Calculated properties

TaHf3C4 [I4/mmm] was studied in DFT (PBEsol), where its lowest optical phonon at the zone centre (negative if imaginary) equals 154.9 cm⁻¹, its resistivity from phonons at 300 K (in the basal plane) equals 14.51 μΩ cm, its resistivity from phonons at 300 K (along c) equals 12.88 μΩ cm, its electron-phonon coupling constant λ equals 0.371 and its electrons' mean free path at 300 K equals 10.49 nm.
Within r2SCAN meta-GGA, δ-SnAu [P6_3/mmc] (-0.5% uniaxial strain along [0001]) is found to have a density of states within about 0.2 eV of the Fermi level of 0.314 states/eV per atom and a mean Fermi velocity of 12.06 10⁵ m/s.
TiCuPt [P63/mmc] was studied in optB88-vdW, where its computed band gap equals 0.0 eV.
Within DFT (PBEsol), InV4GeN2 [P-6m2] is found to have a formation energy of -0.8 eV per atom.
Within HSE06 hybrid DFT, tetragonal lead titanium oxide [P4mm] (+1% biaxial strain in the (100) plane) is found to have a computed smallest direct gap of 3.914 eV.
Zn2Hg2CdTe5 [R3m] was studied in MGGAC, where its hole mass (harmonic mean over directions) equals 0.245 m_e.
Within N12, Pb5Sb2OTe [P4/mmm] is found to have a density of states within about 0.2 eV of the Fermi level of 0.179 states/eV per atom, a shear modulus (Hill average) of 20.15 GPa, a Young's modulus (Hill average) of 52.91 GPa, an elastic constant C11 of 88.89 GPa, an elastic constant C12 of 29.92 GPa and an elastic constant C13 of 19.92 GPa.
Within HISS+SOC, Hf3Zr [P-6m2] is found to have a density of states within about 0.2 eV of the Fermi level of 0.466 states/eV per atom and a mean Fermi velocity of 5.451 10⁵ m/s.
La2NiZn [Amm2] was studied in PET-OMat-S (machine-learned potential), where its volume equals 25 Å³ per atom.
Ga2AlN2Sb [Cm] was studied in r2SCAN+SOC, where its density of states within about 0.4 eV of the Fermi level equals 0.172 states/eV per atom.
barium metatantalate [P-31m] (+3% biaxial strain in the (11-20) plane, other dimensions held) was studied in DFT (PBEsol), where its static dielectric constant equals 21. In experiments on BaTa2O6 (phase not stated), the static permittivity is 22 (film, sputtered).
PdCuV6 [Pm-3] was studied in DFT-LDA, where its computed band gap equals 0.0 eV.
Hg2MgTe3 [Imm2] (at 6 GPa) was studied in GW (G0W0 from HSE06), where its computed smallest direct gap equals 1.660 eV.
Within DFT-LDA, zirconium monogermanide [Fm-3m] is found to have a volume of 19 Å³ per atom.
Within DFT-LDA, SnGeO2 [P4/nmm] (+2% uniaxial strain along [100]) is found to have an energy relative to the unstrained cell of 0.490 meV/atom and a uniaxial stress, positive in tension of 0.581 GPa.
Within PET-OMat-S (machine-learned potential), Rh2Ir3La [P6/mmm] is found to have a shear modulus (Hill average) of 70.38 GPa, a Young's modulus (Hill average) of 188.4 GPa, an elastic constant C11 of 269.4 GPa, an elastic constant C12 of 149.2 GPa, an elastic constant C13 of 142.5 GPa and an elastic constant C33 of 354.3 GPa.
ZrCs2Br5I [I4mm] (+1.6% biaxial strain in the (100) plane, other dimensions held) was studied in r2SCAN meta-GGA, where its lowest optical phonon at the zone centre (negative if imaginary) equals 18.28 cm⁻¹, its mean electronic relative permittivity equals 3.215 and its long-wavelength refractive index (mean over directions) equals 1.793.
Sc2TeSe [P-6m2] (+3% uniaxial strain along [0001]) was studied in SG4, where its density of states within about 0.2 eV of the Fermi level equals 0.830 states/eV per atom, its mean Fermi velocity equals 3.033 10⁵ m/s, its energy relative to the unstrained cell equals 4.670 meV/atom and its uniaxial stress, positive in tension equals 1.908 GPa.
AgZnVO4 [I-4] was studied in r2SCAN meta-GGA, where its mean electronic relative permittivity equals 3.901, its long-wavelength refractive index (mean over directions) equals 1.975 and its birefringence (extraordinary less ordinary index) equals 0.095.
Within PET-OMAD-S (machine-learned potential), SnZn2In [Fm-3m] is found to have a volume of 21 Å³ per atom.
GeSi5 [P3m1] (-0.75% biaxial strain in the (0001) plane) was studied in SCAN+rVV10, where its volume equals 20 Å³ per atom.
Within PBEsol+D3, Al [Fm-3m] is found to have a volume of 16 Å³ per atom. Experimentally, it has a volume of 16.60 Å³/atom (diffraction).
Within PET-OMAD-S (machine-learned potential), Ni5Sc [F-43m] (+1.6% biaxial strain in the (111) plane, other dimensions held) is found to have a lowest optical phonon at the zone centre (negative if imaginary) of 97.79 cm⁻¹.
Sr2Ga3Al [Cm] was studied in DFT (PBEsol), where its volume equals 23 Å³ per atom.